formula  space group  system  method  remark  result  experimental value
tetragonal Ga3IrLa  I4mm, no. 107  on the lattice of LaNiGa3  r²SCAN  -  min. optical phonon freq. at Γ (imag. as negative) 64.99 cm^-1  -
monoclinic AlAgSe2O8  C2/m, no. 12  -  PBEsol  -  min. optical phonon freq. at Γ (imag. as negative) 34.51 cm^-1; mean electronic dielectric constant ε_∞ 3.445; static refractive index n(0) averaged over directions 1.856  -
rhombohedral ordered Sn0.2Si0.3Ge0.5  R3m, no. 160  -  PET-OMAD-S (machine-learned potential)  -  min. optical phonon freq. at Γ (imag. as negative) 32.77 cm^-1; lattice thermal conductivity at 300 K, averaged over x, y and z 14.17 W/(m K); phonon thermal conductivity perpendicular to the c-axis at 300 K 17.15 W/(m K); lattice thermal conductivity κ_L along c at 300 K 8.195 W/(m K); isotopically pure lattice thermal conductivity κ_pure at 300 K, averaged over x, y and z 15.53 W/(m K)  -
tetragonal Ga2InP3  I-4m2, no. 119  +1.2% biaxial strain in the (001) plane  PET-OMat-S (machine-learned potential)  -  min. optical phonon freq. at Γ (imag. as negative) 73.84 cm^-1; lattice thermal conductivity at 300 K, averaged over x, y and z 42.58 W/(m K); phonon thermal conductivity perpendicular to the c-axis at 300 K 48.51 W/(m K); isotopically pure lattice thermal conductivity κ_pure at 300 K, averaged over x, y and z 44.20 W/(m K)  -
monoclinic Cd2Sn2As2BiSb  C2, no. 5  at 2 GPa  SevenNet-l3i5+D3(BJ) (machine-learned potential)  doubtful: it relaxed to a cell whose proportions differ from the given one's by over 8%  min. optical phonon freq. at Γ (imag. as negative) 23.64 cm^-1  -
trigonal ZnCd3S3Te  P3m1, no. 156  -  LDA  -  min. optical phonon freq. at Γ (imag. as negative) 22.96 cm^-1  -
TiTaSnSe6  P3m1  -  rVV10  -  min. optical phonon freq. at Γ (imag. as negative) 19.24 cm^-1  -
Ag4AuSn  C2  -3.6% uniaxial strain along [001]  HSE06  -  min. optical phonon freq. at Γ (imag. as negative) 53.43 cm^-1  -
monoclinic GaSCl  P21/m, no. 11  -  r²SCAN+D3(BJ)  -  min. optical phonon freq. at Γ (imag. as negative) 71.45 cm^-1  -
tetragonal ordered Hg0.8Zn0.2S  I-4m2, no. 119  -  r²SCAN  -  min. optical phonon freq. at Γ (imag. as negative) 13.81 cm^-1  -
CuAuSn  I4/mmm  +1.5% uniaxial strain along [110]  MACE-MPA-0 (machine-learned potential)  -  min. optical phonon freq. at Γ (imag. as negative) 18.37 cm^-1  -
Al4NPAs2  P-42m  -1% biaxial strain in the (001) plane  PET-MAD-S 1.6 (machine-learned potential)  -  min. optical phonon freq. at Γ (imag. as negative) 120.3 cm^-1  -
tetragonal Pt2FeMg  P4/mmm, no. 123  +1% biaxial strain in the (001) plane  EAM (force field)  doubtful: it relaxed to a cell whose proportions differ from the given one's by over 8%  min. optical phonon freq. at Γ (imag. as negative) 70.64 cm^-1  -
cubic AlCu2Ti  Fm-3m, no. 225  -0.8% biaxial strain in the (001) plane  HSE06  -  min. optical phonon freq. at Γ (imag. as negative) 147.2 cm^-1  -
monoclinic Hg2Cu4SiGeS8  Pm, no. 6  +1% uniaxial strain along [100], other dimensions held  r²SCAN  -  min. optical phonon freq. at Γ (imag. as negative) 33.60 cm^-1  -
tetragonal Sn2Hg2Sr  I4/mmm, no. 139  -  r²SCAN  -  min. optical phonon freq. at Γ (imag. as negative) -33.12 cm^-1  -
GaAl3As3Sb  Cm  -1% biaxial strain in the (100) plane  HSE06  -  min. optical phonon freq. at Γ (imag. as negative) 60.42 cm^-1  -
SrRu2GeAs  I4mm  -  HSE06  -  min. optical phonon freq. at Γ (imag. as negative) 119.4 cm^-1  -
hexagonal close-packed lutecium  -  +2% biaxial strain in the (11-20) plane  PBEsol  -  min. optical phonon freq. at Γ (imag. as negative) 68.79 cm^-1; EPC constant λ 0.581; electronic mean free path ℓ at 300 K 2.519 nm  unstrained Lu (P63/mmc): electron–phonon coupling constant = 0.31
hexagonal ordered W0.5Mo0.5S2  P-6m2, no. 187  -1% uniaxial strain along [11-20]  BEEF-vdW  -  min. optical phonon freq. at Γ (imag. as negative) 16.51 cm^-1  -
tetragonal CuAgHf2  P4mm, no. 99  -  PET-MAD-S 1.6 (machine-learned potential)  -  min. optical phonon freq. at Γ (imag. as negative) 111.9 cm^-1  -
orthorhombic AuLiS  Cmcm, no. 63  -  vdW-DF3-opt2  -  min. optical phonon freq. at Γ (imag. as negative) 47.44 cm^-1  -
RbGaTe2  I4/mcm  -  HSE06  -  min. optical phonon freq. at Γ (imag. as negative) 47.85 cm^-1  -
cubic NbTa3K4O12  Im-3m, no. 229  -  r²SCAN+D3(BJ)  -  min. optical phonon freq. at Γ (imag. as negative) -91.18 cm^-1; mean electronic dielectric constant ε_∞ 5.094; static refractive index n(0) averaged over directions 2.257; optical birefringence (extraordinary minus ordinary) 0.000  KTa0.75Nb0.25O3 (alloy, Pm-3m): refractive index = 2.2587 (at 633 nm)
tetragonal ordered Ga0.75Al0.25N  I-42m, no. 121  +2.4% biaxial strain in the (001) plane  PBEsol  -  min. optical phonon freq. at Γ (imag. as negative) 204.1 cm^-1; lattice thermal conductivity at 300 K, averaged over x, y and z 94.65 W/(m K); phonon thermal conductivity perpendicular to the c-axis at 300 K 96.65 W/(m K); lattice thermal conductivity κ_L along c at 300 K 90.64 W/(m K); isotopically pure lattice thermal conductivity κ_pure at 300 K, averaged over x, y and z 101.3 W/(m K)  -
CsKRb2Li4Te4  I4mm  -1.5% biaxial strain in the (001) plane  PBEsol  -  min. optical phonon freq. at Γ (imag. as negative) 53.52 cm^-1; mean electronic dielectric constant ε_∞ 4.699; static refractive index n(0) averaged over directions 2.168; optical birefringence (extraordinary minus ordinary) -0.083  -
Co2NiSi3P6  C2  -1.2% biaxial strain in the (010) plane  SevenNet-0 (machine-learned potential)  doubtful: it relaxed to a cell whose proportions differ from the given one's by over 8%  min. optical phonon freq. at Γ (imag. as negative) -40.27 cm^-1  -
trigonal V2Ta3CN4  P3m1, no. 156  -  SevenNet-l3i5 (machine-learned potential)  -  min. optical phonon freq. at Γ (imag. as negative) 27.11 cm^-1  -
monoclinic HgCd2Mg2SeTe4  Cm, no. 8  -1% biaxial strain in the (010) plane  PBEsol  -  min. optical phonon freq. at Γ (imag. as negative) 21.62 cm^-1  -
monoclinic TiNbSiGe3  C2, no. 5  -  PBEsol  -  min. optical phonon freq. at Γ (imag. as negative) 111.9 cm^-1; EPC constant λ 0.259; electronic mean free path ℓ at 300 K 13.62 nm  -
orthorhombic ordered Ge0.5Si2.5C  Pmm2, no. 25  +2.4% uniaxial strain along [100]  PBEsol  -  min. optical phonon freq. at Γ (imag. as negative) 90.39 cm^-1  -
hexagonal CaCsCO3F  P-6m2, no. 187  -  r²SCAN+D4  -  min. optical phonon freq. at Γ (imag. as negative) -96.72 cm^-1; mean electronic dielectric constant ε_∞ 2.538; static refractive index n(0) averaged over directions 1.593; optical birefringence (extraordinary minus ordinary) -0.107  -